Simulation summary

| Formula | Symmetry | System | Theory | Remark | Result | experiment |
|---|---|---|---|---|---|---|
| rock-salt sodium hydride | - | -1% biaxial strain in the (001) plane | PET-OMat-S (machine-learned potential) | - | lowest zone-center optical phonon frequency (negative if imaginary) 427.8 cm⁻¹ | - |
| SrNiO2 | Cmcm | no spin | PBEsol | - | V/N 13.7 Å³ per atom | SrNiO2 (Cmcm): volume = 14.34 Å³/atom (diffraction) |
| Li2CuSb | Fm-3m | - | PBEsol | - | formation energy from the elements -0.28 eV/atom | - |
| ScTaPd6 | #123 | +4.5% uniaxial strain along [001], other dimensions held | PBEsol | doubtful | average DOS within approximately ±0.2 eV of the Fermi level 0.239 states/eV per atom | - |
| LuH3O3 | P63 | -1.5% biaxial strain in the (11-20) plane | PBEsol | - | unit-cell parameter c 3.369 Å; crystallographic density Dx 6.785 g/cm^3; average nearest-neighbor distance ⟨dNN⟩ 1.169 Å; d_min(Lu–first shell) 2.297 Å; longest center-to-vertex distance in the Lu coordination polyhedron 2.776 Å; out-of-plane strain ε⊥ for the (11-20) orientation 1.819 % | - |
| Li2La2Sn3Se10 | #139 | at 4 GPa | PBEsol | - | V/N 22.1 Å³ per atom | - |
| Ga2AlBN4 | #187 | - | RPBE | doubtful | hole effective mass (harmonic mean over directions) 1.515 m_e | - |
| Hf2TiSnS8 | - | sheet, +3.2% biaxial strain in its plane | WC | - | E_vac − E_VBM 6.54 eV | - |
| rhombohedral barium titanate | - | -1.6% uniaxial strain along [0001] | r²SCANh | - | calculated smallest direct gap 3.684 eV | unstrained BaTiO3 (P4mm): smallest direct gap = 3.05 eV (298 K, optical absorption) |
| PdNiGe2 | Pmn21 | +4.5% uniaxial strain along [001], other dimensions held | MACE-MPA-0 (machine-learned potential) | - | total energy per atom referenced to zero strain 13.47 meV atom⁻¹; uniaxial stress σ (positive in tension) 5.988 GPa | - |
| InGa4AlN6 | #8 | -1% uniaxial strain along [100] | MACE-MPA-0 (machine-learned potential) | - | V/N 12.1 Å³ per atom | - |
| V3Fe2Cd6Al2 | #217 | - | PBE | - | formation energy from the elements 0.16 eV/atom | - |
| Hf4TiSe10 | - | nanosheet | PBEsol | doubtful: the gap is so narrow that the bands may be crossed or inverted | calculated smallest direct gap 0.059 eV | - |
| PtPdGeSi | Pm | - | PET-OMat-S (machine-learned potential) | - | VRH shear modulus G 50.36 GPa; VRH Young's modulus 134.9 GPa; νH 0.340; longitudinal acoustic velocity (polycrystalline average) 4.459 km/s; shear sound speed (polycrystalline) 2.198 km/s; Debye temperature derived from elastic moduli 291.4 K | - |
| calcium titanate | #160 | - | PBEsol | - | formation energy from the elements -3.22 eV/atom | CaTiO3 (Pnma): formation enthalpy = -397.4 kcal/mol |
| Au3Ag2 | P-3m1 | - | SevenNet-0 (machine-learned potential) | - | single-crystal elastic constant C44 11.01 GPa; νH 0.449; longitudinal acoustic velocity (polycrystalline average) 2.872 km/s; shear sound speed (polycrystalline) 0.876 km/s; Debye temperature derived from elastic moduli 108.6 K | - |
| Zn2STe | #156 | P3m1 order with 25% unlike pairs | r²SCANh | - | calculated VBM–CBM gap 1.38 eV | ZnS0.5Te0.5 (alloy): band gap = 2.36 eV |
| TaNbC2 | #187 | +3% uniaxial strain along [11-20], other dimensions held | LDA | - | calculated VBM–CBM gap 0.00 eV | - |
| Pd | Fm-3m | - | PBE | - | total DOS at the Fermi energy 2.573 states/eV per atom; mean Fermi speed 2.518 10⁵ m/s; VRH shear modulus G 42.82 GPa; VRH Young's modulus 118.4 GPa; single-crystal elastic constant C11 200.6 GPa; single-crystal elastic constant C12 152.8 GPa | shear modulus = 43 GPa (polycrystal), Young's modulus = 112 GPa, C11 = 234.1 GPa (fcc, 0 K), C12 = 176 GPa (single crystal, 300 K) |
| Ga2SeS | P-6m2 | - | HSE06@PBE | - | calculated smallest direct gap 1.874 eV | - |
| Cs2LiGdCl6 | #225 | - | PBE+U | - | largest single-site spin moment (m_max) 6.850 μB | - |
| Sb4Se3Te3 | - | nanosheet, +3% biaxial strain in its plane | r²SCAN | - | average nearest-neighbor distance ⟨dNN⟩ 2.839 Å; height difference Δz between the highest and lowest atoms 7.097 Å; d_min(Te–first shell) 2.876 Å; longest center-to-vertex distance in the Te coordination polyhedron 3.301 Å | - |
| Sn4STe7 | #6 | - | rev-vdW-DF2 | - | formation energy from the elements -0.09 eV/atom | - |
| RuGe | Pm-3m | - | HSEsol | - | calculated VBM–CBM gap 0.00 eV | RuGe (B20 cubic, P213): band gap = 0.15 eV (ceramic, electrical resistivity) |
| hafnium titanate | #8 | -2% uniaxial strain along [010] | PBE | - | total energy per atom referenced to zero strain 3.165 meV atom⁻¹; uniaxial stress σ (positive in tension) -3.652 GPa | - |
| MgCd2S2Se | P3m1 | - | r²SCAN+D3(BJ)-ATM | - | V/N 25.3 Å³ per atom | - |
| α-cuprous aluminum tetrachloride | - | - | r²SCAN | - | electron effective mass 0.41 m_e | - |
| PbSi4C7 | #174 | at 2 GPa | LDA | - | calculated VBM–CBM gap 0.22 eV | - |
| NbCoSn | F-43m | +1.5% biaxial strain in the (001) plane, other dimensions held | r²SCAN | - | total energy per atom referenced to zero strain 9.468 meV atom⁻¹; average of the two in-plane principal stresses (tension taken as positive) 5.741 GPa | - |
| ZrTi3Si3Ge | #6 | - | PET-OMat-S (machine-learned potential) | - | VRH shear modulus G 82.82 GPa; VRH Young's modulus 207.0 GPa | - |
| Ni2InSb | #51 | -1% uniaxial strain along [001] | PBE | - | average DOS within approximately ±0.2 eV of the Fermi level 0.472 states/eV per atom; total energy per atom referenced to zero strain 0.528 meV atom⁻¹; uniaxial stress σ (positive in tension) -1.020 GPa | - |
| willemite-II silicon nitride | #220 | -1% uniaxial strain along [111] | PBEsol | without LO-TO splitting | maximum zone-center phonon frequency (no LO-TO splitting) 930 cm⁻¹ | unstrained Si3N4 (beta, P63/m): highest zone-centre phonon = 1045 cm⁻¹ (ceramic, 300 K, micro-Raman) |